NiW (P4/mmm), (001)-plane biaxial strain: -1.6%; r²SCAN; out-of-plane strain normal to (001): 2.121 %
Al3Ga2InP6 (Pm); GGA-PBEsol (remark: without LO-TO splitting); highest optical phonon frequency at Γ: 440 cm⁻¹
L12 NiPt3; DFT-LDA; DOS within ~0.2 eV of EF: 1.631 states/eV per atom; spin polarization near the Fermi level: -40.40 %; largest single-site spin moment (m_max): 0.624 μ_B
cubic SrSnO3 (Pm-3m), at 7.5 GPa; GGA-PBE; V/N: 13 Å^3/atom; vs experiment: SrSnO3 (Pnma) at ambient pressure: volume = 13.13 Å³/atom (diffraction)
ZnSn7S8 (Cm); rev-vdW-DF2; average distance from the S site to its first coordination shell: 2.751 angstrom
PdAuAgSn (R-3m); GGA-PBE; enthalpy of formation: -0.2 eV atom⁻¹
magnesium tin nitride (P3m1); DFT-LDA (remark: doubtful); isotropic shear modulus μ (Hill approximation): 55.29 GPa; VRH-averaged elastic modulus E: 144.0 GPa; C11: 208.3 GPa; C12: 94.98 GPa; C13: 71.26 GPa; C33: 203.2 GPa
ordered Zr0.5Ti0.5O2 (F-43m), lattice parameters set to GeTiO4 values; r2SCAN0; theoretical direct band gap: 7.578 eV; vs experiment: unstrained Zr0.5Ti0.5O2 (alloy, Pbcn): band gap = 3.65 eV (diffuse reflectance at room temperature)